Bi2Te3O10 [C2/c, no. 15], -1.5% (001) biaxial strain; r2SCAN; electron effective mass 2.24 electron masses
Al4FeY2Ge2 [I4/mmm, no. 139]; optPBE-vdW; density of states within about 0.2 eV of the Fermi level 0.425 states/eV per atom
MnFe [Pmma, no. 51]; r2SCAN (remark: doubtful); lattice constant a 3.889 Å; lattice constant b 2.456 Å; lattice constant c 4.237 Å; density 9.091 g/cm³; mean distance to the nearest neighbour 2.400 Å; shortest distance from Fe to another atom 2.400 Å
NiLiS2 [C2/m, no. 12], at a pressure of 6 GPa; PBEsol; volume 13 Å³ per atom
GaZnNb [P6_3/mmc, no. 194]; HSE06; calculated band gap 0.0 eV
InAu8 [I4/mmm, no. 139]; LDA; formation energy -0.1 eV per atom
HfSe3 [Cmcm], -1% biaxial strain in the (010) plane; HSE06+D3; longest distance from Hf to its first shell of neighbours 2.831 Å; strain normal to the (010) plane 0.391 %
CuMn4Hf5 [P4/mmm, no. 123], uniaxial [110] strain of -2.4%; HSE06; magnetic moment 0.5 μB per atom
scandium phosphide (ScP) [P6_3/mmc, no. 194], initialized in the NiAs-type phase; PBEsol; density of states within about 0.2 eV of the Fermi level 0.176 states/eV per atom; mean Fermi velocity 5.045 10⁵ m/s
Sn3AlAg2Ca2 [Cm, no. 8], at a pressure of 0.5 GPa; PBEsol; calculated band gap 0.0 eV
SnMoS2Se2 [Pm]; HSE06 (remark: doubtful: it includes the strain energy of another functional's geometry); formation energy -0.4 eV per atom
SnGa5Ba5 [P-6m2, no. 187], -2.4% (0001) biaxial strain; r2SCAN; lattice constant a 5.922 Å; lattice constant c 11.02 Å; density 5.724 g/cm³; mean distance to the nearest neighbour 3.106 Å; shortest distance from Ba to its first shell of neighbours 3.419 Å; longest distance from Ba to its first shell of neighbours 4.491 Å; vs expt.: unstrained SnGa5Ba5 (P-6m2): a = 5.995, c = 10.86 Å (diffraction)
YbTlSe2 [P6_3/mmc, no. 194]; HSE06; volume 28 Å³ per atom
Ru3Ge4 [C2/m, no. 12]; MACE-MPA-0 (machine-learned potential); lowest optical phonon at the zone centre (negative if imaginary) 70.77 cm⁻¹
Cr4Ba2As4N [Pmmm, no. 47], AFM, alternating (100) planes; r2SCAN; magnetic moment 0.1 μB per atom
Ga2V [Fddd, no. 70]; MACE-MPA-0 (machine-learned potential); lowest optical phonon at the zone centre (negative if imaginary) 54.81 cm⁻¹